DFT results

| compound | space group | system | experimental value | functional | remark | result |
|---|---|---|---|---|---|---|
| CdHg2SeTe2 | I-4m2, No. 119 | - | - | GGA-PBEsol | - | formation energy -0.23 eV atom⁻¹ |
| Au2Cu | I4/mmm, No. 139 | - | - | r²SCAN | - | density of states within about 0.2 eV of the Fermi energy 0.256 states/eV per atom; ⟨vF⟩ 11.04 10⁵ m/s; orientationally averaged unscreened plasma frequency 8.407 eV; unscreened plasma energy in the basal plane 8.538 eV; Drude plasma energy ħω_p along the c axis 8.138 eV; bulk resistivity × MFP, directional mean 8.684 10⁻¹⁶ Ω m² |
| Lu2Pd2Si | Immm, No. 71 | - | - | PET-OMAD-S (machine-learned potential) | - | formation energy -0.90 eV atom⁻¹ |
| TiCoIrSn | I-4m2 | - | - | HSE | - | formation energy -0.49 eV atom⁻¹ |
| chalcopyrite zinc silicon nitride | - | (001) biaxial strain, ε = -1% | - | PBEsol on HSE06 bands + SOC | - | electron mobility (directional average, 300 K) 422.6 cm² V⁻¹ s⁻¹; average electron mobility in the strained plane at 300 K 479.7 cm² V⁻¹ s⁻¹; electron drift mobility at 300 K, perpendicular to the strain plane 308.4 cm² V⁻¹ s⁻¹; Tr(μh)/3 at T = 300 K 40.48 cm² V⁻¹ s⁻¹; mean μp within the strained plane at T = 300 K 41.04 cm² V⁻¹ s⁻¹; hole mobility perpendicular to the strained plane at 300 K 39.37 cm² V⁻¹ s⁻¹ |
| NaAlSe2 | R3m, No. 160 | - | - | r²SCAN | - | calculated density 4.085 g/cc; average nearest-neighbour interatomic distance 2.682 angstrom; lattice parameter along the a axis 3.735 angstrom; unit cell dimension c 20.99 angstrom; mean Al-site bond distance (CN = 6) 2.577 angstrom |
| YLuCu2Te4 | P2/m, No. 10 | - | - | optPBE-vdW | - | V/N 28.4 A^3/atom |
| Ag2B2TeS2Se | C2, No. 5 | +3.6% (001) biaxial strain, out-of-plane dimension fixed | - | GGA-PBEsol | - | static dielectric constant κ 13.5 |
| K4LiI5 | R-3m, No. 166 | - | - | r²SCAN | - | V/N 40.9 A^3/atom |
| Pd3In | Pm-3m, No. 221 | uniaxial [110] strain of +1.6% | - | rev-vdW-DF2 | - | density of states within about 0.2 eV of the Fermi energy 0.825 states/eV per atom; ⟨vF⟩ 3.494 10⁵ m/s; energy difference ΔE with respect to the unstrained lattice 1.169 meV/atom; uniaxial stress σ (positive in tension) 1.512 GPa |
| Fe7Pd | Im-3m | - | - | SevenNet-0 (machine-learned potential) | - | formation energy -0.04 eV atom⁻¹ |
| BaCaZn2Pb2 | P-3m1, No. 164 | - | - | HSE | - | density of states within about 0.2 eV of the Fermi energy 0.148 states/eV per atom; arithmetic mean of the Voigt and Reuss shear moduli 25.80 GPa; VRH-averaged elastic modulus E 62.23 GPa; stiffness matrix element C11 89.28 GPa; stiffness matrix element C12 21.52 GPa; stiffness matrix element C13 21.90 GPa |
| VTa | Cmmm, No. 65 | - | - | RPA@r2SCAN | - | formation energy 0.07 eV atom⁻¹ |
| hexagonal-diamond germanium | P6_3/mmc, No. 194 | (11-20) biaxial strain, ε = +2.4% | - | rSCAN | - | energy difference ΔE with respect to the unstrained lattice 13.28 meV/atom; mean in-plane stress (negative in compression) 3.741 GPa |
| YSeO3F | P2_1/m, No. 11 | +1.5% [100] uniaxial strain, lateral dimensions fixed | - | r²SCAN | without LO-TO splitting | highest optical phonon frequency at Γ 866 cm⁻¹ |
| ZrNbN2 | P4/mmm, No. 123 | - | - | r²SCAN | - | V/N 11.4 A^3/atom |
| 3R-molybdenum diselenide | - | uniaxial [11-20] strain of +1.5% | unstrained MoSe2 (P63/mmc): smallest direct gap 1.55 eV (single crystal, 300 K, A exciton transition energy, exciton binding not added, piezoreflectance) | HSE06+D3(BJ) | - | calculated direct band gap 1.836 eV |
| Rb2KInI4 | P2/m, No. 10 | - | - | GGA-PBEsol | - | arithmetic mean of the Voigt and Reuss shear moduli 5.69 GPa; VRH-averaged elastic modulus E 14.91 GPa; largest normal-mode wavenumber at the simulation cell's Brillouin-zone center 109.8 cm⁻¹; Poisson's ratio (Hill) 0.309; longitudinal wave velocity of the polycrystalline aggregate 2.313 km/s; transverse wave speed cT in a polycrystalline solid 1.216 km/s |
| Si9C | R3m | - | - | r²SCAN | - | V/N 18.2 A^3/atom |
| W4SeTe7 | Cm, No. 8 | uniaxial [001] strain of +0.8% | - | r2SCAN+rVV10 | - | lattice parameter along the a axis 28.87 angstrom; b 3.503 angstrom; unit cell dimension c 6.123 angstrom; calculated density 9.371 g/cc; average nearest-neighbour interatomic distance 2.677 angstrom; minimum distance from Te to its nearest neighbors 2.716 angstrom |
| BaCa3Te4 | P4/mmm, No. 123 | - | - | SevenNet-l3i5+D3(BJ) (machine-learned potential) | - | V/N 34.6 A^3/atom |
| Ni4MgSb | C2/m, No. 12 | with the lattice vectors of Ni4ZnSb | - | r²SCAN | without LO-TO splitting | highest optical phonon frequency at Γ 398 cm⁻¹ |
| Ti6AgTe2 | P-62m, No. 189 | - | - | r²SCAN | - | formation energy -0.29 eV atom⁻¹ |
| NaRbBi2S4 | C2, No. 5 | - | - | r2SCAN+D3(BJ)-ATM | doubtful: it includes the strain energy of another functional's geometry | formation energy -0.88 eV atom⁻¹ |
| ZrAgCu4 | F-43m, No. 216 | - | a = 6.96 Å (polycrystal, X-ray powder diffraction) | r²SCAN | - | calculated density 9.028 g/cc; average nearest-neighbour interatomic distance 2.586 angstrom; lattice parameter along the a axis 6.935 angstrom; mean Ag-site bond distance (CN = 16) 2.906 angstrom |
| In2Ga4AsP3BiSb | C2, No. 5 | - | - | HSE | doubtful | calculated band-gap energy 0.27 eV |
| NiRh3Zr8 | P422, No. 89 | - | - | GGA-PBEsol | - | V/N 18.8 A^3/atom |
| TiPt2S3Se3 | Cm | - | - | rVV10 | without LO-TO splitting | highest optical phonon frequency at Γ 377 cm⁻¹ |
| Rb2CdZrO4 | I-4, No. 82 | - | - | MACE-MPA-0 (machine-learned potential) | - | arithmetic mean of the Voigt and Reuss shear moduli 10.15 GPa; VRH-averaged elastic modulus E 27.52 GPa; stiffness matrix element C11 72.25 GPa; stiffness matrix element C12 24.90 GPa; stiffness matrix element C13 30.49 GPa; stiffness matrix element C33 26.43 GPa |
| BeZn2SeTeS | Cm, No. 8 | - | - | r²SCAN | - | formation energy -0.76 eV atom⁻¹ |
| Ca2GeI6 | R-3m | on the lattice of Sr2GeI6 | - | HSE06+D3(BJ) | - | calculated band-gap energy 2.41 eV |
| CuAg2 | Fmmm, No. 69 | - | - | r2SCAN+D3(BJ)+SOC | doubtful: the cells may differ in a second way, such as a distortion that only some of them made, so their differences needn't come from the stated change | V/N 15.0 A^3/atom |